Computed values

| formula | symmetry | functional | bulk modulus [GPa] | experiment |
|---|---|---|---|---|
| K2FeRuO6 | R3m | PET-OMat-S (machine-learned potential) | 57 | - |
| cubic CaGeO3 perovskite | Pm-3m | HSE06 | 206 | CaGeO3 (orthorhombic GdFeO3-type perovskite, Pnma): bulk modulus 198 GPa (ceramic, ultrasonic measurement) |
| Mn6Al2GaB6 | C2/m | SevenNet-l3i5 (machine-learned potential) | 235 | - |
| HfNb2IrO8 | Cmmm | PBEsol | 250 | - |
| MgZnGe2P4 | I-4 | r2SCAN | 78 | - |
| Rb2Na2Mg3CdBi4 | Fmm2 | PBEsol | 17 | - |
| VPt5Ni6 | Immm | PET-OMat-S (machine-learned potential) | 216 | - |
| VIr2Zn | P4/mmm | PBEsol | 252 | - |
| BaMnAl3 | Pm-3m | HSE06 | 76 | - |
| Na2LiRhH6 | Fm-3m | MACE-MPA-0 (machine-learned potential) | 44 | - |
| Ni3In | I4/mmm | PBEsol | 179 | - |
| MgSc5Se6 | C2/m | PET-OMat-S (machine-learned potential) | 77 | - |